Task: estimate the PBEsol result for In4AlGaAs4Sb2 [P3m1, #156] (under uniaxial strain of -0.8% in the [1-100] direction).
Answer: energy relative to the unstrained structure 0.283 meV per atom and σ_uniaxial (tensile > 0) -0.483 GPa

Q: What does MACE-MPA-0 (machine-learned potential) give for HfSnO4 [I41md]?
A: The softest optical mode frequency at q = 0 (negative if unstable) is 84.87 cm^-1.

Q: What does MEAM (force field) give for intermetallic CoFe [Cmm2, #35] ((010)-plane biaxial strain: +4.5%)?
A: The average volume per atom is 12.0 A^3/atom.
Experimentally, unstrained CoFe (Pm-3m) has a volume of 11.66 Å³/atom (diffraction).

Q: What does PET-OMat-S (machine-learned potential) give for Mn2TlS2 (manganese thallium sulfide) [I4/mmm, #139] (remark: doubtful: it relaxed to a cell whose proportions differ from the given one's by over 8%)?
A: The compression modulus is 34 GPa.

Task: estimate the PET-MAD-S 1.6 (machine-learned potential) result for ordered Zr5Al0.5Ga0.5Sn3 [P-31m, #162].
Answer: average volume per atom 21.5 A^3/atom

Q: What does LDA give for Ge2Si5C5 [Cm]?
A: The D(E) averaged from about 0.4 eV below to about 0.4 eV above EF is 0.131 states/eV per atom.

Task: estimate the HSE06 result for a sheet of Bi4O3Te3.
Answer: calculated smallest valence-to-conduction band gap at the same k-point 1.093 eV

Task: estimate the HSE06 result for a sheet of SnO2.
Answer: E_vac − E_CBM 5.42 eV

Q: What does PW91 give for Heusler MnCo2Ga [Fm-3m]?
A: The D(E) averaged from about 0.2 eV below to about 0.2 eV above EF is 0.566 states/eV per atom, the average electron speed at the Fermi level is 1.977 10⁵ m/s, the spin polarisation near the Fermi level is 69.16 % and the maximum spin magnetic moment on a single atom is 2.815 μB.
When it is measured, the ordered moment is 3 μB (L21, for Mn).

Task: estimate the PBE+D3(BJ) result for Ge2CO2 [I-4m2, #119] ((001)-plane biaxial strain: -2%).
Answer: cell length a 3.068 Å, unit-cell parameter c 12.77 Å, crystallographic density Dx 5.229 g/cm³, average nearest-neighbor distance 1.834 Å, d_min(O–first shell) 1.811 Å and longest center-to-vertex distance in the O coordination polyhedron 1.811 Å

Q: What does GFN1-xTB (tight binding) give for ordered Ge0.875Si0.125 [P3m1, #156] ((0001)-plane biaxial strain: -1%)?
A: The average volume per atom is 23.7 A^3/atom.

Q: What does PBEsol give for L12 AuCu3 [Pm-3m, #221] ((001)-plane biaxial strain: +1.6%)?
A: The D(E) averaged from about 0.2 eV below to about 0.2 eV above EF is 0.283 states/eV per atom, the energy relative to the unstrained structure is 2.254 meV per atom and the mean in-plane stress (negative in compression) is 1.901 GPa.

Task: estimate the MACE-MPA-0 (machine-learned potential) result for Mn2PtNi9 [P4/mmm].
Answer: softest optical mode frequency at q = 0 (negative if unstable) 88.60 cm^-1

Q: What does PET-MAD-S 1.6 (machine-learned potential) give for Hf2Si6C5Ge3 [P3m1, #156]?
A: The average volume per atom is 14.5 A^3/atom.

Task: estimate the PBE result for intermetallic Ca2Sn [Pnma, #62] (shear strain of +2.25% between the [010] and [100] directions).
Answer: average nearest-neighbor distance 3.217 Å, d_min(Sn–first shell) 3.151 Å and longest center-to-vertex distance in the Sn coordination polyhedron 3.730 Å

Task: estimate the HSE06@PBE result for ordered Ge1.5Si1.5N4 [P-6, #174] (at 5 gigapascals).
Answer: calculated energy gap 4.77 eV

Task: estimate the PBE result for PbSrTi2O6 (lead strontium titanium oxide) [Fm-3m, #225].
Answer: average volume per atom 12.4 A^3/atom

Task: estimate the PW91 result for Sr2InVO6 (strontium indium vanadium oxide) [Fm-3m, #225] (shear strain of +2.25% between the [110] and [001] directions).
Answer: harmonic mean of the directional hole effective masses 1.271 m_e

Task: estimate the PET-OMAD-S (machine-learned potential) result for ordered Sn0.2Si0.3Ge0.5 [Imm2, #44] ((001)-plane biaxial strain: -1%).
Answer: average volume per atom 23.6 A^3/atom

Q: What does PBE+D3(BJ) give for TaPtTe4 [P2/m]?
A: The ⟨d⟩ from the Te site to its 3 NNs is 2.754 Å.

Task: estimate the SevenNet-l3i5+D3(BJ) (machine-learned potential) result for ordered GaTe0.25Se0.75 [P3m1, #156] (under uniaxial strain of -2.4% in the [11-20] direction).
Answer: energy relative to the unstrained structure 2.402 meV per atom and σ_uniaxial (tensile > 0) -1.235 GPa

Task: estimate the PET-OMat-S (machine-learned potential) result for intermetallic MnCo3 [P4/mmm, #123].
Answer: softest optical mode frequency at q = 0 (negative if unstable) 190.3 cm^-1

Q: What does PBEsol give for Be4TeO7 [F-43m, #216] (at 3 gigapascals) (remark: without LO-TO splitting)?
A: The highest optical phonon frequency at Γ is 978 cm^-1.

Q: What does LDA give for TiPdGe [P-62m] (remark: doubtful: it includes the strain energy of another functional's geometry)?
A: The formation energy per atom is -0.75 eV atom⁻¹.